{"formula": "GaAl₂P₂As", "sg": "I-4m2", "xc": "PET-OMAD-S (machine-learned potential)", "bulk elastic modulus [GPa]": 76}
{"formula": "Li₂ReBr₅Cl", "sg": "P1", "xc": "rVV10", "remark": "not the ground state", "bulk elastic modulus [GPa]": 19}
{"formula": "Pb₄SnS₄Se", "sg": "R-3m", "xc": "PET-MAD-S 1.6 (machine-learned potential)", "bulk elastic modulus [GPa]": 54}
{"formula": "Mg3Pt2Ag", "sg": "P4/mmm", "xc": "GGA-PBEsol", "bulk elastic modulus [GPa]": 104}
{"formula": "Mg₂CdZnSe₃S", "sg": "Cm", "xc": "GGA-PBEsol", "bulk elastic modulus [GPa]": 55}
{"formula": "FeCo₂Al₄", "sg": "I4/mmm", "xc": "MACE-MPA-0 (machine-learned potential)", "bulk elastic modulus [GPa]": 150}
{"formula": "LiFeCl₄", "sg": "I-4", "xc": "HISS", "remark": "doubtful: it relaxed to a cell whose proportions differ from the given one's by over 8%", "bulk elastic modulus [GPa]": 3}
{"formula": "HfRu₃B", "sg": "Pm-3m", "xc": "HSE", "bulk elastic modulus [GPa]": 270}
{"formula": "LuRhAu₂", "sg": "P4/mmm", "xc": "HSE", "bulk elastic modulus [GPa]": 147}
{"formula": "Zr₄TiZn", "sg": "P4/mmm", "xc": "GGA-PBEsol", "bulk elastic modulus [GPa]": 102}
{"formula": "Sr₂Ga₃Al", "sg": "Cm", "xc": "GGA-PBEsol", "bulk elastic modulus [GPa]": 48}
{"formula": "WMnIrRh", "sg": "I-4m2", "xc": "PET-OMat-S (machine-learned potential)", "remark": "not the ground state", "bulk elastic modulus [GPa]": 187}
{"formula": "In₂Al₂As₃Sb", "sg": "R3m", "xc": "GGA-PBEsol", "bulk elastic modulus [GPa]": 57}
{"formula": "W₂Co₆Al₃Cu", "sg": "I4mm", "xc": "GGA-PBEsol", "bulk elastic modulus [GPa]": 230}
{"formula": "Ga₂AlBAs₄", "sg": "I-42m", "xc": "GGA-PBEsol", "bulk elastic modulus [GPa]": 83}
{"formula": "LiMgPtAs", "sg": "F-43m", "xc": "r²SCAN", "bulk elastic modulus [GPa]": 100}
{"formula": "TiCoAgCu", "sg": "P4mm", "xc": "PET-OMat-S (machine-learned potential)", "bulk elastic modulus [GPa]": 126}
{"formula": "BaAu₃Si", "sg": "Pm-3m", "xc": "GGA-PBEsol", "bulk elastic modulus [GPa]": 75}
{"formula": "Rb₂AuBi", "sg": "Cmcm", "xc": "PET-OMat-S (machine-learned potential)", "bulk elastic modulus [GPa]": 14}
{"formula": "Cs₂AcLaS₃O", "sg": "Pm", "xc": "GGA-PBEsol", "bulk elastic modulus [GPa]": 35}
{"formula": "YSc₂InN₄", "sg": "Pmmm", "xc": "PET-OMat-S (machine-learned potential)", "bulk elastic modulus [GPa]": 170}
{"formula": "CsRbCd2As2", "sg": "P-3m1", "xc": "GGA-PBEsol", "bulk elastic modulus [GPa]": 28}
{"formula": "Ba₂Co₂OSe₂F₂", "sg": "I4/mmm", "xc": "SevenNet-l3i5 (machine-learned potential)", "bulk elastic modulus [GPa]": 70}
{"formula": "LaPdSn₂Si", "sg": "I4mm", "xc": "HSE", "bulk elastic modulus [GPa]": 87}
{"formula": "CsBrCl₂", "sg": "R-3m", "xc": "r²SCAN", "bulk elastic modulus [GPa]": 13}
{"formula": "Ti₆Al₂C", "sg": "Fm-3m", "xc": "GGA-PBEsol", "bulk elastic modulus [GPa]": 135}
{"formula": "MgBi₂F₁₂", "sg": "P-1", "xc": "rVV10", "bulk elastic modulus [GPa]": 24}
{"formula": "Ca₂H₂O₂ClBr", "sg": "P3m1", "xc": "SevenNet-0 (machine-learned potential)", "bulk elastic modulus [GPa]": 37}
{"formula": "VNb", "sg": "Cmmm", "xc": "PET-OMAD-S (machine-learned potential)", "bulk elastic modulus [GPa]": 155, "experiment": "VNb (alloy, Im-3m): bulk modulus = 153.8 GPa (from elastic constants measured by in-situ neutron diffraction)"}
{"formula": "MgHgZn₂Te₄", "sg": "I-4", "xc": "PET-OMat-S (machine-learned potential)", "bulk elastic modulus [GPa]": 37}
{"formula": "BeZnSi₂Bi₄", "sg": "I-4", "xc": "GGA-PBEsol", "bulk elastic modulus [GPa]": 48}
{"formula": "RhPdAs", "sg": "P4/nmm", "xc": "PET-MAD-S 1.6 (machine-learned potential)", "bulk elastic modulus [GPa]": 157}